DFT results

| formula | space group | case | functional | remark | result | measured |
|---|---|---|---|---|---|---|
| La3FeAl2O9 | No. 123 | under uniaxial strain of +2% in the [001] direction, other dimensions fixed | DFT (PBEsol) | - | average nearest-neighbor distance 2.056 Å; distance from iron to the closest atom in its first coordination shell 1.893 Å; largest Fe–ligand distance in the first coordination shell 1.978 Å | - |
| InS (indium monosulfide) | No. 194 | NiAs-type input structure | PET-OMat-S (machine-learned potential) | doubtful: it includes the strain energy of another functional's geometry | energy relative to the P63/mmc phase 193.2 meV/atom | - |
| AlIn2N3 | No. 164 | - | DFT (r2SCAN) | doubtful | directionally averaged hole effective mass (harmonic mean) 0.686 m0 | - |
| Sc4YInN6 | Pm | - | DFT (r2SCAN) | - | computed band gap E_g 0.94 eV | - |
| MnFe5Sn2Ge2 | Cm | +3% uniaxial strain along [100] | DFT (PBE) | - | V/N 15.1 Å³ per atom | - |
| In5GaAs6 | No. 115 | pressurized to 1.5 GPa | optB88-vdW | - | V/N 28.2 Å³ per atom | - |
| γ-silicon nitride | - | - | PET-OMAD-S (machine-learned potential) | - | energy relative to the P31c phase 76.46 meV/atom | - |
| Mo4SSe5Te2 | No. 6 | - | DFT (LDA) | - | directionally averaged hole effective mass (harmonic mean) 1.024 m0 | - |
| Pb3MnNb2O9 | No. 8 | - | PBE+U | - | max. atomic spin moment m_s 4.600 μ_B | - |
| Ga6AlP3As4 | No. 160 | - | SevenNet-l3i5 (machine-learned potential) | - | lowest ω_opt(Γ) (< 0 if imaginary) 34.02 cm^-1 | - |
| CsSrFeO3 | No. 64 | - | PBE+U | - | max. atomic spin moment m_s 4.110 μ_B | - |
| wurtzite aluminum antimonide | No. 186 | - | DFT (PBE) | without LO-TO splitting | highest optical phonon frequency at Γ 311 cm^-1 | AlSb (F-43m): highest zone-centre phonon = 319 cm⁻¹ (infrared reststrahlen reflectivity) |
| Ga2AlSb3 | No. 156 | - | DFT (PBE) | - | bulk modulus B 44 GPa | - |
| B2NAs | No. 12 | - | r²SCAN+rVV10 | - | a 12.77 Å; b lattice parameter 2.637 Å; c-axis length 5.336 Å; conventional unit-cell parameter β 105.9 deg | - |
| δ-vanadium nitride | - | - | DFT (PBE) | - | V/N 8.7 Å³ per atom | volume = 8.82 Å³/atom (293 K, diffraction) |
| AlN (aluminum nitride) | - | - | DFT (PBE) | - | ε(0) 8.8 | static permittivity = 8.5 (wurtzite, 300 K) |
| InGaSb2 | No. 156 | uniaxial strain ∥ [0001]: -4.5% | DFT (PBEsol) | - | a 4.501 Å; c-axis length 7.023 Å; density ρ 5.767 g/cm^3; average nearest-neighbor distance 2.670 Å; distance from antimony to the closest atom in its first coordination shell 2.611 Å; largest Sb–ligand distance in the first coordination shell 2.767 Å | - |
| TaCr5N6 | No. 12 | - | DFT (LDA) | - | V/N 8.2 Å³ per atom | - |
| monoclinic aluminum niobate | - | uniaxial strain ∥ [100]: -2.4% | MACE-MPA-0 (machine-learned potential) | - | strain energy E_s 4.051 meV/atom; uniaxial stress σ (positive in tension) -4.431 GPa | - |
| IrCu | P-6m2 | - | DFT (LDA) | - | density of states N(E) averaged over approximately E_F ± 0.2 eV 1.199 states/eV per atom; Fermi velocity averaged over the Fermi surface 3.098 10⁵ m/s | - |
| InAl3P2As2 | No. 160 | pressurized to 1 GPa | PET-MAD-S 1.6 (machine-learned potential) | - | V/N 22.7 Å³ per atom | - |
| Ti2CSi | No. 166 | (10-10) biaxial strain, ε = -0.75% | RPBE | - | density of states N(E) averaged over approximately E_F ± 0.2 eV 0.494 states/eV per atom; Fermi velocity averaged over the Fermi surface 3.961 10⁵ m/s; strain energy E_s 1.324 meV/atom; average in-plane normal stress (+ tensile, − compressive) -2.422 GPa | - |
| Ge5Si9 | No. 160 | - | MACE-MPA-0 (machine-learned potential) | - | lowest ω_opt(Γ) (< 0 if imaginary) 44.03 cm^-1 | - |
| HfMn3Fe3Ge6 | No. 3 | uniaxial strain ∥ [100]: +2% | DFT (PBEsol) | - | magnetic moment 0.75 μ_B/atom | - |
| Ba2SrO3 | No. 164 | pressurized to 1 GPa | GW (G₀W₀@PBE) | - | computed band gap E_g 3.76 eV | - |
| ScInGeSiO7 | No. 1 | - | hybrid DFT (HSE06) | - | computed minimum direct energy gap 5.172 eV | - |
| KLuHf2O6 | Amm2 | at 8 GPa | DFT (PBEsol) | - | V/N 12.9 Å³ per atom | - |
| FeNiP2Br2 | No. 6 | pressurized to 6 GPa | PET-MAD-S 1.6 (machine-learned potential) | - | V/N 16.0 Å³ per atom | - |
| AlGa3O6 | No. 8 | (001) biaxial strain, ε = +1.5% | optB88-vdW | - | computed band gap E_g 2.54 eV | Al0.5Ga1.5O3 (alloy, monoclinic beta, C2/m): band gap = 5.15 eV (film, XPS energy loss onset) |
| Sn2Ge3Si3 | No. 8 | under uniaxial strain of +2% in the [100] direction, other dimensions fixed | MACE-MPA-0 (machine-learned potential) | - | strain energy E_s 3.519 meV/atom; uniaxial stress σ (positive in tension) 2.216 GPa | - |
| SnSi3O8 | C2 | - | DFT (r2SCAN) | - | conduction-band effective mass 0.74 m0 | - |
| L12 Pt3In | No. 221 | - | DFT (PBEsol) | - | V/N 15.9 Å³ per atom | volume = 15.86 Å³/atom (diffraction) |